1. Sr<sub>3</sub>(BO<sub>3</sub>)<sub>2</sub> (space group C2/m): an estimate of Eu²⁺'s light (r²SCAN+U ΔSCF and a learned potential's force constants, scaled to measurement) estimated E<sub>em</sub>(Eu²⁺, 5d → 4f) 1.49 eV
2. CdNi<sub>8</sub>Co<sub>3</sub>(PO<sub>4</sub>)<sub>8</sub> (space group P1): r²SCAN+U incompressibility 106 GPa
3. Ca<sub>3</sub>Co<sub>4</sub>Ga<sub>4</sub> (space group I-43m): r2SCAN meta-GGA shear elastic modulus 41 GPa, Young's modulus E 103 GPa
4. W<sub>3</sub>Re (211) (space group Fm-3m): DFT (PBEsol) surface energy γ 3.59 J/m²
5. Ga4SnO8 (space group C2/m), interstitial F: r²SCAN, against HSE06's band edges donor energy level below the bottom of the conduction band 2.69 eV, acceptor level position above E<sub>v</sub> 1.62 eV, trap depth of the deepest defect level, relative to the nearest band edge 1.62 eV
6. La2N (space group R-3m), (10-17) surface: r²SCAN+rVV10 work function Φ 2.59 eV
7. Ag2MgSiTe4 (space group I-42m): r²SCANh theoretical minimum vertical gap between the valence and conduction bands 1.52 eV, theoretical electronic band gap E<sub>g</sub> with SOC included 1.32 eV, density ρ 5.18 g/cm^3, ΔE vs. competing phases 16 meV per atom
8. AgCd<sub>2</sub>GaO<sub>4</sub> (space group I-42m): the study of doping limits (r²SCAN, against HSE06's band edges) n-type doping limit below the conduction band minimum -0.96 eV, p-type dopability limit above the valence band edge 1.51 eV
9. GdZrCu<sub>4</sub>Si<sub>4</sub> (space group P4/mmm): r2SCAN meta-GGA density ρ 6.82 g/cm^3, ΔE vs. competing phases 15 meV per atom, cohesive energy per atom 4.94 eV atom⁻¹, DOS at the Fermi level 0.22 per eV per atom
10. Pb<sub>2</sub>Bi<sub>2</sub>Po<sub>2</sub>S<sub>3</sub> (space group P-3m1): HSE06 hybrid DFT theoretical electronic band gap 0.62 eV
11. BaSiO<sub>3</sub> (space group P2<sub>1</sub>2<sub>1</sub>2<sub>1</sub>), Ni at the Si position (NiSi): r²SCAN, against HSE06's band edges donor energy level below the bottom of the conduction band 5.34 eV, acceptor level position above E<sub>v</sub> 2.19 eV, trap depth of the deepest defect level, relative to the nearest band edge 2.43 eV
12. Dy3NTe3 (space group P21/c): r²SCAN+rVV10, without spin-orbit coupling, averaged at 300 K, over all directions mean hole effective mass m<sub>h</sub>* 0.45 m_0
13. Ag<sub>16</sub>Mg<sub>8</sub>InGa<sub>7</sub>F<sub>56</sub> (space group C2/m): r2SCAN meta-GGA magnetic moment per atom 0.00 μB per atom
14. Sr<sub>2</sub>IrO<sub>3</sub> (space group Immm): r2SCAN meta-GGA cell volume per atom 15.1 Å^3/atom
15. AgMgGaSe<sub>3</sub> (space group C222<sub>1</sub>): HSE06 hybrid DFT cell volume per atom 25.5 Å^3/atom
16. BaVN<sub>2</sub> (space group Cmce): DD-r²SCANH with spin-orbit coupling bandgap difference (lowest direct − fundamental, DD-r2SCANH) 0.18 eV